With PET-OMAD-S+D3(BJ) (machine-learned potential), we obtain for HfSSe (space group P3m1, no. 156) (+2% strain applied along the [11-20] axis) a volume of 21.6 Å³ per atom. Calculations on SnPbSi<sub>4</sub>Ge<sub>6</sub> (space group Pm, no. 6) (-4.5% isotropic strain within the (010) plane) with r²SCAN yield a volume of 22.4 Å³ per atom. With non-SCC DFTB (tight binding), we obtain for β-Si3N4 (space group P63/m) (+1.2% biaxial strain in the (0001) plane) a volume of 10.6 Å³ per atom. Measurements on unstrained Si3N4 (P63/m) find a volume of 10.39 Å³/atom (150 K, diffraction). With SevenNet-0+D3(BJ) (machine-learned potential), we obtain for Mo<sub>2</sub>Se<sub>3</sub>Te (space group P-6m2, no. 187) (P3m1 site ordering, fraction of unlike pairs = 15%) a volume of 21.2 Å³ per atom. Calculations on Pt<sub>2</sub>InSb (space group P2<sub>1</sub>/m, no. 11) with PET-OMat-S (machine-learned potential) yield a volume of 19.7 Å³ per atom. Calculations on Fe<sub>4</sub>Co<sub>3</sub> (space group R3, no. 146) (under 5 GPa) with MEAM (force field) yield a volume of 11.3 Å³ per atom. Calculations on CdSn<sub>3</sub>O<sub>4</sub> (space group Cm, no. 8) with GGA-PBE yield a volume of 18.2 Å³ per atom. With GGA-PBEsol, we obtain for wurtzite indium arsenide (space group P6<sub>3</sub>mc, no. 186) a volume of 28.2 Å³ per atom. Experiment gives InAs (F-43m) a volume of 27.79 Å³/atom (diffraction). With r²SCAN, we obtain for Cr5B2Si (space group I4/mcm) a volume of 9.9 Å³ per atom. Calculations on HfZrGe2O8 (space group I-4) (+1% uniaxial strain along [110]) with GGA-PBE yield a volume of 10.7 Å³ per atom. Calculations on Sn4S5SeTe2 (space group Cm) with PET-OMAD-S (machine-learned potential) yield a volume of 25.5 Å³ per atom. Calculations on ScTaCl8 (space group P2) (+2% biaxial strain in the (001) plane) with PET-OMat-S+D3(BJ) (machine-learned potential) yield a volume of 27.3 Å³ per atom. With EAM (force field), we obtain for PtNi<sub>5</sub> (space group P2/m, no. 10) a volume of 11.3 Å³ per atom. With PBE+D3(BJ), we obtain for MoReS<sub>2</sub>Te<sub>2</sub> (space group P-6m2, no. 187) a volume of 20.8 Å³ per atom. With PET-MAD-S 1.6 (machine-learned potential), we obtain for MoTl<sub>2</sub>B<sub>2</sub> (space group Imm2, no. 44) a volume of 17.2 Å³ per atom. With GGA-PBEsol, we obtain for Cs<sub>2</sub>Pt<sub>3</sub>S<sub>2</sub>Se<sub>2</sub> (space group Fmm2, no. 42) (+2% isotropic strain within the (001) plane) a volume of 28.0 Å³ per atom. Calculations on CrVO3 (space group R32) (+2% biaxial strain in the (0001) plane) with MACE-MPA-0 (machine-learned potential) yield a volume of 10.7 Å³ per atom. Calculations on W2MoO9 (space group Cmmm) (-1.5% uniaxial strain along [010]) with PET-OMAD-S (machine-learned potential) yield a volume of 14.8 Å³ per atom. With AM05, we obtain for Zr<sub>2</sub>Ag (space group I4/mmm, no. 139) a volume of 20.6 Å³ per atom. Experimentally, it has a volume of 21.08 Å³/atom (diffraction). Calculations on CuAl (space group Pm-3m, no. 221) with MACE-MPA-0 (machine-learned potential) yield a volume of 13.2 Å³ per atom. Experiment gives CuAl (C2/m) a volume of 14.03 Å³/atom (diffraction). Calculations on Nb (niobium) (space group Fm-3m, no. 225) with SCAN yield a volume of 18.8 Å³ per atom. As measured, Nb (Im-3m) has a volume of 17.98 Å³/atom (diffraction). Calculations on TaGe (space group I4<sub>1</sub>md, no. 109) with GGA-PBE yield a volume of 18.1 Å³ per atom. With GGA-PBE, we obtain for pyrite-type platinum dibismuthide (space group Pa-3, no. 205) a volume of 26.6 Å³ per atom. Experiment gives PtBi2 (Pa-3) a volume of 25.09 Å³/atom (diffraction). Calculations on 1T-platinum disulfide with r2SCAN+rVV10 yield a volume of 18.7 Å³ per atom. As measured, PtS2 (P-3m1) has a volume of 18.26 Å³/atom (diffraction).